Calculated properties

formula & symmetry & system & theory & remark & result & experiment \\
\hline
cubic IrSn$_{2}$ & Fm-3m & - & DFT (PBE) & - & volume 23 Å^3/atom & volume 21.22 Å³/atom (diffraction) \\
Hf2Ni & I4/mcm & - & DFT (PBEsol) & - & unit-cell parameter a 6.349 Å; c 5.139 Å; density ρ 13.33 g/cm³; mean nearest-neighbor separation 2.657 Å & a = 6.405, c = 5.252 Å \\
CuPt-ordered In$_{0.5}$Ga$_{0.5}$P & R3m & - & DFT (LDA) & doubtful: it includes the strain energy of another functional's geometry & E$_{form}$ -0.3 eV/atom & - \\
trigonal In$_{2}$AlN$_{3}$ & P-3m1 & +3% shear strain between [0001] and [11-20] & DFT (PBE) & - & calculated electronic band gap 1.2 eV & - \\
cubic calcium monoselenide & Fm-3m & on the lattice of PbSe & GW (G0W0@PBE) & - & calculated electronic band gap 3.9 eV & unstrained CaSe (NaCl structure, Fm-3m): band gap 3.85 eV (2 K, indirect, X-Gamma) \\
cuprite dicopper oxide & - & at 12 GPa & DFT (r2SCAN) & - & unit-cell parameter a 4.147 Å; density ρ 6.663 g/cm³; mean nearest-neighbor separation 1.796 Å; minimum first-shell distance around O 1.796 Å; d$_{max}$ from O to its first coordination shell 1.796 Å; dilatation ΔV/V -7.542 % & Cu2O (Pn-3m) at ambient pressure: density 6.14 g/cm³ (298 K); Cu2O (cubic, Pn-3m) at ambient pressure: a = 4.26 Å \\
oldhamite (calcium monosulfide) & - & - & DFT (PBE) & - & conduction-band effective mass 0.43 m₀ & - \\
O3-NaScO$_{2}$ & - & +2% biaxial strain in the (0001) plane, other dimensions held & PW91 & doubtful & hole conductivity effective mass (directional harmonic mean) 1.002 m₀ & - \\
Na & Im-3m & at 2 GPa & DFT (PBEsol) & - & volume 30 Å^3/atom & Na (Im-3m) at ambient pressure: volume 39.49 Å³/atom (293 K, diffraction) \\
rhombohedral NbMo$_{2}$B$_{6}$ & R-3m & - & DFT (r2SCAN) & - & volume 9 Å^3/atom & - \\
orthorhombic VPd$_{2}$ & Immm & - & PET-OMAD-S (machine-learned potential) & - & volume 14 Å^3/atom & volume 14.18 Å³/atom (diffraction) \\
rhombohedral ordered ZnS$_{0.5}$Te$_{0.5}$ & R3m & +2.25% biaxial strain in the (0001) plane & HSE06@PBE & - & calculated electronic band gap 1.1 eV & unstrained ZnS0.5Te0.5 (alloy): band gap 2.36 eV \\
cubic barium dichloride & - & - & DFT (PBEsol) & - & lowest ω$_{opt}$(Γ) (< 0 if imaginary) 131.9 1/cm; mean κ$_{lat}$ (T = 300 K) 3.256 W/m-K; directionally averaged lattice thermal conductivity at 300 K without isotope scattering 3.289 W/m-K & - \\
indium monophosphide & - & -2.4% uniaxial strain along [111] & DFT (PBEsol) & - & conduction-band effective mass 0.05 m₀ & unstrained InP (F-43m): electron mass 0.08 m_e (300 K) \\
tetragonal Ir$_{3}$Ag & P4/mmm & - & DFT (PBEsol) & without LO-TO splitting & highest-frequency Γ mode without LO–TO splitting 213 1/cm & - \\
tetragonal LaPbTe$_{2}$ & P4/mmm & - & DFT (PBEsol) & - & volume 33 Å^3/atom & - \\